Computed values

Calculations on Mn<sub>3</sub>B<sub>3</sub>C [P6<sub>3</sub>/mmc, no. 194] with GGA-PBE yield a largest spin moment on one atom of 1.880 μB. Calculations on KAsO<sub>3</sub> [Fd-3m, no. 227] (at a pressure of 8 GPa) with GGA-PBE yield a volume of 12.1 Å³/atom. In experiments on KAsO3 (P21/c) at ambient pressure, the volume is 17.39 Å³/atom (300 K, diffraction). With PET-MAD-S 1.6 (machine-learned potential), we obtain for a 2D sheet of NbS<sub>2</sub> a lowest optical phonon at the zone centre (negative if imaginary) of 225.5 cm⁻¹. Calculations on YTaBr<sub>7</sub>Cl [P1, no. 1] with SevenNet-l3i5+D3(BJ) (machine-learned potential) yield an energy of formation of -1.52 eV/atom.